We ran HSE06 on triclinic Bi10 Ca2 O17 in #1 and found that its calculated band gap is 3.5 eV.
We ran HSE06+D3 on wurtzite-stannite Cu2ZnSiSe4 and found that its calculated band gap is 1.9 eV. Experimentally, it has a band gap of 2.2 eV (orthorhombic, wurtzite-derived).
We ran HSE06 on monoclinic Ga4 O8 Sn1 in #12 and found that its calculated band gap is 4.0 eV.
When rock-salt BaTe is calculated with HSEsol, the calculated band gap is 2.2 eV.
When orthorhombic Cs1 Na2 P1 in #59 is calculated with HSE06, the calculated band gap is 1.0 eV.
When Na5GdMo4O16 in I41/a is calculated with r2SCAN+U, the calculated band gap is 4.3 eV.
We ran r2SCAN+U on trigonal Mn4 O9 Ta2 in #165 and found that its calculated band gap is 3.1 eV. Experimentally, it has a band gap of 3.5 eV (powder, UV-vis diffuse reflectance).
We ran HSE06 on trigonal Bi2 In2 Se5 in #156 and found that its calculated band gap is 0.8 eV.
We ran r2SCAN on monoclinic La2 N2 S1 in #15 and found that its calculated band gap is 0.8 eV.
We ran r2SCAN on BiCu3Mg2O6 in R-3c and found that its calculated band gap is 0.4 eV.
When monoclinic Ag2 Hg1 S3 Si1 Te1 in #8 is calculated with G0W0 with spin-orbit coupling, the calculated band gap is 1.2 eV.
We ran r2SCANh on cubic ordered Ge0.125Si0.875 in #215 and found that its calculated band gap is 1.0 eV.